phase III anhydrous sodium sulfate | PBE | calculated band gap E_g: 4.94 eV
BiFe2GdO6 in No. 31 | r2SCAN | largest local moment: 6.86 Bohr magnetons | magnetic polarization J: 0.70 T | FM stabilisation energy against the most favourable competing order: -186 meV per magnetic atom
Li8Sb2Se in No. 139 | r2SCAN+rVV10 | formation enthalpy: -0.89 eV/atom
AuKS in No. 63 | G0W0@HSE06 | minimum direct energy gap E_g from HSE06-based G₀W₀: 4.11 eV | E_g^dir − E_g (HSE06+G0W0): 0.25 eV
CoCuPd4 in No. 174 | a learned potential, on a structure that the potential relaxed and DFT didn't | V_MLIP (MLIP-relaxed geometry, not DFT-relaxed): 13.78 Å3/atom | MLFF formation energy E_form of the MLFF-optimised structure without DFT re-optimisation: -0.032 eV/atom | ML-potential decomposition energy (negative if stable, structure relaxed by the potential and not by DFT): 53 meV/atom
CuMn2F6 in P21/c | r2SCAN | maximum altermagnetic spin splitting: 0.31 eV | average altermagnetic spin splitting: 0.043 eV | altermagnetic (AM) stabilisation energy ΔE = min(E_non-AM) − min(E_AM): 2.1 meV per magnetic atom
Li3S4V in No. 215 | PBE | mass per unit volume: 1.56 g/cm³ | cohesive energy (E_coh): 3.94 eV/atom
HgO6Sr2W in No. 87 | r2SCAN+rVV10 | mass per unit volume: 7.83 g/cm³ | decomposition energy (negative if stable): 87 meV/atom | cohesive energy (E_coh): 5.44 eV/atom
Al2EuIr in No. 63 | r2SCAN | total magnetic moment per atom: 0.00 μB per atom
CuOSeY in No. 129 | r2SCAN+rVV10 | formation enthalpy: -2.22 eV/atom
O8Se2SrTl2 in No. 166 | r2SCAN | mass per unit volume: 6.11 g/cm³ | decomposition energy (negative if stable): -2 meV/atom | cohesive energy (E_coh): 3.94 eV/atom
samarium orthoaluminate perovskite | PBE | formation enthalpy: -3.25 eV/atom; vs expt.: formation enthalpy = -1790 kJ/mol, or -3.7104 eV/atom (perovskite, 298 K)
gadolinium(III) hydroxide in No. 176 | r2SCAN | mass per unit volume: 5.51 g/cm³ | decomposition energy (negative if stable): -28 meV/atom | cohesive energy (E_coh): 4.86 eV/atom; vs expt.: density = 5.56 g/cm³
SrRh2Sb2 in P4/nmm, no spin | PBE | mass per unit volume: 7.89 g/cm³ | cohesive energy (E_coh): 4.38 eV/atom | DOS at the Fermi level: 0.76 per eV per atom
B2 CdNd | PBEsol (remark: 4f moments left out) | total magnetic moment per atom: 0.00 μB per atom
CuI6InRb2 in No. 14 | r2SCAN+rVV10 | formation enthalpy: -0.94 eV/atom
FeNpSi2 in No. 63 | r2SCAN | largest local moment: 3.56 Bohr magnetons | magnetic polarization J: 0.00 T | absolute spin polarisation at the Fermi level: 0.0 %
monoclinic sodium metathioantimonite in No. 15 | r2SCAN+rVV10 | mass per unit volume: 3.67 g/cm³ | decomposition energy (negative if stable): -59 meV/atom | cohesive energy (E_coh): 3.33 eV/atom; vs expt.: NaSbS2 (β, NaCl type, high-temperature modification, Fm-3m): density = 3.54 g/cm³ (directly measured, not X-ray density)
Bi2AlCrO6 in Pc | r2SCAN+U | volume per atom: 11.6 Å3/atom
GePaPt in No. 216 | r2SCAN | mass per unit volume: 12.16 g/cm³ | decomposition energy (negative if stable): 145 meV/atom | cohesive energy (E_coh): 6.13 eV/atom | DOS at the Fermi level: 0.49 per eV per atom
(H3O)H2SO4(HSO4)·H2O in P1 | r2SCAN | volume per atom: 10.6 Å3/atom; vs expt.: H4SO5 (P21/c): volume = 9.63 Å³/atom (160 K, diffraction)
MgMn2O2Sb2Sr2 in No. 139, double counting: following, kelvin: 600 | PBEsol+DMFT at 600 K, paramagnetic | calculated energy gap of the paramagnetic state from dynamical mean-field theory: 1.0 eV | maximum persistent local magnetic moment along one axis in the paramagnetic state (DMFT): 4.6 Bohr magnetons | largest instantaneous local magnetic moment along one axis from DMFT: 4.66 Bohr magnetons
CsKHg2Cl6 in I422 | HSEsol | volume per atom: 29.7 Å3/atom
CrO6U in No. 15 | r2SCAN+U | volume per atom: 17.6 Å3/atom
Al2MoO6Pt in No. 65 | r2SCAN | formation enthalpy: -2.23 eV/atom
MnO5V2 in No. 15 | PBE+U | total magnetic moment per atom: 0.88 μB per atom
CsCl-type FeV | r2SCAN | total magnetic moment per atom: 0.40 μB per atom; vs expt.: saturation moment per atom = 0.41 μB (saturation magnetisation)
CaCl6Pd in No. 148 | r2SCAN+rVV10 | volume per atom: 23.7 Å3/atom
AsAuKRb in No. 59 | HSE06 | calculated minimum direct band gap: 1.53 eV
Br2S2TcTi in No. 2 | r2SCAN+rVV10 | calculated band gap E_g: 0.55 eV
Cs2KNiF6 in I4/mmm | r2SCAN+U | formation enthalpy: -2.67 eV/atom
H11Mg2Ta7 in No. 5 | r2SCAN | mass per unit volume: 11.62 g/cm³ | cohesive energy (E_coh): 4.43 eV/atom | DOS at the Fermi level: 0.171 per eV per atom